tetragonal InGa2PAs2(100) (#119), 8.1 Å thick layer; GGA-PBEsol; theoretical band-gap energy: 0.83 eV
tetragonal Sr2ZrTiO6 (#87); LDA; theoretical band-gap energy: 2.76 eV
boron nitride, atomically thin sheet; HSE; theoretical band-gap energy: 5.62 eV
edgarbaileyite (Hg6Si2O7); HSEsol; theoretical band-gap energy: 2.12 eV
GaAlN2 (Pmn21), (100) surface, 4.7 Å film; HSE06@PBE; theoretical band-gap energy: 2.89 eV
orthorhombic Mg6SiGe2(100) (#71), 6.8 Å thick layer; GGA-PBE; theoretical band-gap energy: 0.00 eV
hexagonal AlB3N4 (#186); HSE06@PBE; theoretical band-gap energy: 6.39 eV
Ga3AlN4 (P3m1); revPBE+D3(BJ); theoretical band-gap energy: 2.26 eV [lab value: Ga3AlN4 (alloy, P63mc): band gap = 3.95 eV (film, 106 nm, 300 K, spectroscopic ellipsometry)]
rhombohedral Sn2S3Se (#166); HSE03; theoretical band-gap energy: 1.29 eV
tetragonal Ca3CdO4(110) (#123), 4.8 Å thick layer; GGA-PBEsol; theoretical band-gap energy: 1.90 eV
cubic ScGa3N4 (#221); PBE0; theoretical band-gap energy: 1.80 eV
InAl2PAs2 (I-4m2), (100) surface, 8.1 Å film; HSE06@PBE; theoretical band-gap energy: 1.66 eV
orthorhombic ZrTi3O8 (#65); HSE; theoretical band-gap energy: 3.57 eV
SnGeSb4Te8 (Cm); HSE06@PBE (remark: doubtful: the step to a band edge, which was taken from another method's bands, may not hold here); theoretical band-gap energy: 0.18 eV
trigonal NiFePdCo (#157); WC; theoretical band-gap energy: 0.00 eV
Ruddlesden–Popper caesium tetrachlorocadmate(100), 8.1 Å thick layer; HSE; theoretical band-gap energy: 4.36 eV [lab value: Cs2CdCl4 (Ruddlesden-Popper n=1, I4/mmm): optical gap = 4.91 eV (nanostructure, 11 nm, diffuse reflectance UV-vis)]